Computed values

## ThSiO4 (thorium silicate) (No. 141)
PBEsol results
formation energy: -3.46 eV per atom
expt.: formation enthalpy -2118 kJ/mol (by oxide melt solution calorimetry)

## Zn2YBaGe2 (No. 164)
r2SCAN results
remark: doubtful: two programs disagree under PBEsol
c-axis length: 9.047 Å

## Ni2W (No. 191)
PBEsol results
mean atomic volume: 12.0 Å3/atom

## Ge3Si6C (No. 8)
GFN1-xTB (tight binding) results
mean atomic volume: 20.5 Å3/atom

## K2LiNaS2 (No. 5)
PBEsol results
formation energy: -0.99 eV per atom

## WRu3Si4 (R3), on the lattice of WRu3Ge4
HSE06 results
computed VBM–CBM gap: 0.00 eV

## MoTiSi2 (No. 25)
r2SCAN+rVV10 results
minimum optical phonon frequency ω_min at the Γ point (imaginary modes negative): 184.6 cm-1

## Ga3AlRh4Y2 (No. 38)
vdW-DF3-opt2 results
mean atomic volume: 17.6 Å3/atom

## Ru3Mo (No. 139)
PBEsol results
mean atomic volume: 13.8 Å3/atom

## Ta6Cd3Ag (Amm2)
LDA results
mean density of states in a window of roughly ±0.2 eV centred on EF: 0.513 states/eV per atom

## Ga2Au2YSr (No. 164)
PBEsol results
mean density of states in a window of roughly ±0.2 eV centred on EF: 0.503 states/eV per atom
Hill shear modulus: 37.02 GPa
Young's modulus (Voigt–Reuss–Hill average): 94.05 GPa
elastic constant C11: 156.1 GPa
elastic constant C12: 56.28 GPa
elastic constant C13: 35.70 GPa

## HfIr2In (Fm-3m)
RPA@r2SCAN results
formation energy: -0.65 eV per atom